| Formula | Symmetry | Case | Theory | Calculated Eg [eV] | experimental value |
|---|---|---|---|---|---|
| euclase (BeAlSiO₄(OH)) | - | - | HSE06+D3 | 7.68 | - |
| orthorhombic CaZrO₃ | Pnma, orthorhombic | - | SCAN | 4.57 | - |
| tetragonal TlInTe₂ | - | structure relaxed with r2SCAN+rVV10 | G0W0 from r2SCAN, plus r2SCAN's shift by spin-orbit coupling | 1.10 | band gap = 0.86 eV (indirect) |
| NiO | Fm-3m, cubic | - | r2SCAN0 | 5.90 | band gap = 4.0 eV (rocksalt (cubic)) |
| α-Bi₂Te₃ | - | - | r2SCAN+rVV10 | 0.70 | band gap = 0.17 eV (rhombohedral tetradymite) |
| chalcopyrite CdGeAs₂ | - | - | DFT-HSE06 | 0.44 | band gap = 0.53 eV |
| Ba2V2Te2O11 | P21/m | on the r2SCAN structure | HISS | 5.14 | - |
| wurtz-kesterite Li₂ZnSnSe₄ | - | - | DFT-PBEsol | 1.55 | band gap = 1.87 eV (monoclinic) |
| SrB6 | Pm-3m | - | HSEsol | 0.33 | band gap = 1.0 eV (cubic hexaboride (CaB6 type), 20 K, ARPES) |
| rocksalt PbSe | - | structure relaxed with r2SCAN+rVV10 | r2SCAN0 | 1.49 | band gap = 0.26 eV (halite, 298 K) |
| Cs₂Hg₆S₇ | P4₂nm, tetragonal | structure relaxed with r2SCAN+rVV10 | DFT-HSE06 | 1.53 | band gap = 1.63 eV (single crystal, direct, undoped) |
| alpha-Cd₃P₂ | - | geometry optimized with r2SCAN | G0W0 from r2SCAN, plus r2SCAN's shift by spin-orbit coupling | 0.44 | band gap = 0.53 eV (300 K) |
| B2 CsAu | - | - | DFT-HSE06 | 1.28 | optical gap = 2.6 eV (CsCl type, 298 K) |
| orthorhombic GeS | Pnma, orthorhombic | structure relaxed with r2SCAN+rVV10 | HSE06 with spin-orbit coupling | 1.68 | band gap = 1.6 eV |
| NiPS₃ | C2/m, monoclinic | - | DFT-PBEsol | 0.41 | optical gap = 1.8 eV (roughly, the onset of absorption above weak d–d peaks, between 10 and 400 K, by spectroscopic ellipsometry, on a single crystal) |
| CdI2-type GeI2 | P-3m1 | - | HSE06+D3 | 2.49 | band gap = 2.59 eV (optical measurement) |